Calculated properties

| crystal | symmetry | case | observed | method | computed band gap [eV] |
|---|---|---|---|---|---|
| BiAlO$_{3}$ | - | (100) film, roughly 8 angstroms thick, using the ordered phase's crystallographic axes | - | HSEsol | 3.5 |
| Lu2MoWN6 | R3 | - | - | vdW-DF-cx | 1.5 |
| ordered Mg$_{0.2}$Zn$_{0.8}$Sc | P4/mmm | - | - | BEEF-vdW | 0.0 |
| monoclinic AlNbO$_{4}$ | - | (110) surface plane, thickness t = 3.6 Å | - | DFT (LDA) | 3.7 |
| BaMoO$_{4}$ | P2$_{1}$/m | - | BaMoO4 (scheelite, I41/a): optical gap 4.47 eV (powder, ball-milled 30 min at 850 rpm, crystallite size 27 nm, UV-Vis absorption) | HISS+SOC | 6.5 |
| Ba$_{2}$IrO$_{6}$ | Fm$\bar{3}$m | (111) surface plane, thickness t = 14.0 Å | - | DFT (LDA) | 0.0 |
| Pt3Ag5 | P4/mmm | (110) surface, 4.0 Å film | - | hybrid DFT (HSE06) | 0.0 |
| FeAlGe | P4/nmm | (001) surface, 10.9 Å film | - | PBEsol+DMFT | 0.0 |
| Sc$_{3}$Cu$_{3}$SiGe$_{2}$ | P$\bar{6}$2m | - | - | vdW-DF3-opt2 | 0.0 |
| NbS$_{3}$-I | P$\bar{1}$ | - | band gap 1.0 eV (photoconduction edge) | vdW-DF-cx | 0.3 |
| hexagonal Al2AgPtTi2(11-20) surface | P-6m2, No. 187 | 8.8 Å thin film | - | hybrid DFT (HSE06) | 0.0 |
| HfTiPd4 | Cmmm | - | - | hybrid DFT (HSE06) | 0.0 |
| Ba2CaCdTi2Se8 | Pm | - | - | hybrid DFT (HSE06) | 2.1 |
| KLi2Sb | - | (010) film, about 14 Å thick (on the ordered crystal's own axes), with In for the outermost Li | - | HISS+SOC | 1.1 |
| Au5Cu6Zn | Immm | (001) surface, 5.9 Å film | - | hybrid DFT (HSE06) | 0.0 |
| NbAu$_{2}$ | P6/mmm | - | - | HSEsol+SOC | 0.0 |